Simulation summary

At the r2SCAN+U+rVV10 level, Mn3CuBr8 (C2/m) shows a volume of 26.2 Å^3/atom. According to r²SCAN, Ag2BaS2 (P-3m1) has a volume of 24.1 Å^3/atom. Measurements on it find a volume of 23.97 Å³/atom (diffraction). At the r²SCAN level, a chemically disordered alloy of InAlO3 (R-3c) shows a volume of 10.6 Å^3/atom. At the r2SCAN+U level, a chemically disordered alloy of YTi0.625V0.375O3 (Pnma) shows a volume of 11.5 Å^3/atom. At the r2SCAN+rVV10 level, Ba3As14 (P21/c) shows a volume of 27.8 Å^3/atom. As measured, Ba3As14 (P21/c) has a volume of 27.58 Å³/atom (diffraction). At the r²SCAN level, a chemically disordered alloy of Hf0.938Cr0.062O2 (P21/c) shows a volume of 11.4 Å^3/atom. At the r2SCAN+U level, a chemically disordered alloy of Ba5V2.5Co2.5O14 (C2/m) shows a volume of 14.2 Å^3/atom. According to r²SCAN, CoWP (Pnma) has a volume of 11.9 Å^3/atom. At the r2SCAN+rVV10 level, Sr6PN (C2/m) shows a volume of 38.8 Å^3/atom. At the r2SCAN+U level, Sr3NiInO6 (C2/c) shows a volume of 13.6 Å^3/atom. According to r²SCAN, a chemically disordered alloy of ZnSi(As0.625P0.375)2 (I-42d) has a volume of 20.5 Å^3/atom. At the r2SCAN+rVV10 level, AsP (R3m) shows a volume of 19.1 Å^3/atom.